First-principles data

Task: estimate the PBE+U result for the rubidium copper iron fluoride Rb4CuFeF8 [I4/mcm].
Answer: a 6.121 angstrom and c-axis lattice parameter 27.19 angstrom

Q: What does optB88-vdW give for GeC3O8 [C2] (+4.5% biaxial strain in the (001) plane, other dimensions held)?
A: The mh* (harmonic average over directions) is 2.136 m₀.

Q: What does PBEsol give for intermetallic Fe2Co2Ni [R3m]?
A: The formation energy per atom is 0.1 eV atom⁻¹.

Q: What does r2SCAN give for Zn7SeSTe5 [Cm]?
A: The cell volume per atom is 26 Å³ per atom.

Task: estimate the PBE+D4 result for InGaAl2O6 [Cm] (-3% biaxial strain in the (010) plane, other dimensions held).
Answer: theoretical energy gap 3.3 eV

Q: What does PBEsol give for Sn5C4Ge [R3m] (at 20 GPa)?
A: The relative volume change is -14.07 %.

Task: estimate the SCAN result for TaSiCSn [Pmm2].
Answer: DOS within ~0.2 eV of EF 0.533 states/eV per atom and mean Fermi velocity ⟨vF⟩ 3.800 10⁵ m/s

Q: What does PET-OMAD-S (machine-learned potential) give for the yttrium scandium aluminum nitride Y2Sc2AlN5 [R3m]?
A: The formation energy per atom is -1.7 eV atom⁻¹.

Q: What does PBE give for the platinum palladium tin silicide PtPdSnSi [Pmc21] (on the lattice of PtPdGeSi)?
A: The DOS within ~0.2 eV of EF is 0.204 states/eV per atom.

Task: estimate the PBEsol result for Cr3Hf2ZrN6 [Amm2].
Answer: maximum distance from Cr to its first-shell neighbors 2.221 angstrom

Q: What does GW (G0W0 from PBE) give for Hf2SnGeO8 [Cm]?
A: The theoretical Eg (direct) is 4.667 eV.

Task: estimate the PBE result for Ca2GaVO6 [P21/c] (on the lattice of Ca2InVO6).
Answer: theoretical Eg (direct) 0.580 eV

Task: estimate the PET-OMat-S (machine-learned potential) result for the silver oxide Ag2O3 [Pn-3m].
Answer: cell volume per atom 13 Å³ per atom
Measurements on Ag2O3 (Fdd2) find a volume of 12.36 Å³/atom (diffraction).

Task: estimate the revPBE result for simple cubic Ge.
Answer: cell volume per atom 20 Å³ per atom
In experiments on Ge (Fd-3m), the volume is 22.63 Å³/atom (diffraction).

Q: What does PET-MAD-S 1.6+D3(BJ) (machine-learned potential) give for BiSb3SeTe5 [R3m]?
A: The compression modulus is 32 GPa.

Task: estimate the r2SCAN+rVV10 result for BaSrIrO4 [I4mm].
Answer: DOS within ~0.2 eV of EF 0.516 states/eV per atom

Q: What does PBE give for fluorite-type CoSi2 [Fm-3m]?
A: The compression modulus is 179 GPa.
In the lab, CoSi2 (Fm-3m) shows a bulk modulus of 158 GPa (298 K, 660 A film on Si(100), from fitted C11 and C12, Brillouin scattering).

Task: estimate the r2SCAN result for Li2AgAu [Fm-3m].
Answer: cell volume per atom 15 Å³ per atom

Q: What does PBE give for Er12Mn2Sn3 [I4/mmm]?
A: The formation energy per atom is -0.3 eV atom⁻¹.

Q: What does PBE give for CuAgO [F-43m] (remark: without LO-TO splitting)?
A: The maximum zone-center phonon frequency (no LO-TO splitting) is 110 cm^-1.

Q: What does r2SCAN give for cubic Mg2Sn?
A: The a is 6.750 angstrom, the crystallographic density Dx is 3.614 g/cc, the mean nearest-neighbour distance is 2.923 angstrom, the shortest Sn–neighbor distance in the first coordination shell is 2.923 angstrom and the maximum distance from Sn to its first-shell neighbors is 2.923 angstrom.
When Mg2Sn (Fm-3m) is measured, a = 6.765 Å (antifluorite, 298 K) and the density is 3.53 g/cm³ (298 K).

Q: What does r2SCAN give for intermetallic RhCuAl3 [P-3m1]?
A: The cell volume per atom is 15 Å³ per atom.

Task: estimate the LDA result for the lanthanum iron oxide LaFeO3 [R-3c] (at 3 GPa).
Answer: magnetic moment 0.6 μ_B/atom
Experiment gives LaFeO3 (orthorhombic perovskite, Pnma) at ambient pressure a saturation moment per atom of 0.0088 μB (single crystal, in a saturating field, weak ferromagnetic moment of canted antiferromagnet, bulk).

Q: What does r2SCAN+D3(BJ) give for 2H-SnS2 [P-3m1] (-0.5% uniaxial strain along [1-100])?
A: The strain-induced change in total energy is 0.239 meV per atom and the uniaxial tensile stress (negative in compression) is -0.637 GPa.

Task: estimate the PBE result for K2GeF6 [P-3m1] (-0.5% uniaxial strain along [0001]).
Answer: theoretical Eg (direct) 6.147 eV

Q: What does SevenNet-l3i5 (machine-learned potential) give for ZrTi3Si4 [Pmm2] (remark: doubtful: it relaxed to a cell whose proportions differ from the given one's by over 8%)?
A: The formation energy per atom is -0.5 eV atom⁻¹.

Task: estimate the HSE06 result for YAlO3 [P3m1].
Answer: theoretical Eg (direct) 4.630 eV

Task: estimate the PBEsol result for the aluminum nitride AlN [F-43m] (+2.4% uniaxial strain along [111]).
Answer: cell volume per atom 11 Å³ per atom
In experiments on unstrained AlN (P63mc), the volume is 10.43 Å³/atom (diffraction).

Task: estimate the HSE06 result for the manganese molybdenum nitride MnMoN2 [P63/mmc].
Answer: magnetic moment 0.8 μ_B/atom

Task: estimate the HSEsol result for cubic BaTiO3 [Pm-3m] (+2.25% shear strain between [001] and [110]).
Answer: theoretical energy gap 3.0 eV
As measured, unstrained BaTiO3 (Pm-3m) has a band gap of 3.41 eV (thermal gap from high-temperature equilibrium conductivity (above 600 C), conductivity minimum vs PO2).

Q: What does PBEsol give for the lithium bismuth vanadium oxide Li2BiVO6 [R3]?
A: The cell volume per atom is 10 Å³ per atom.

Task: estimate the r2SCAN+D3(BJ) result for the tungsten molybdenum sulfide W3MoS8 [P-6m2].
Answer: CBM effective mass 0.65 m₀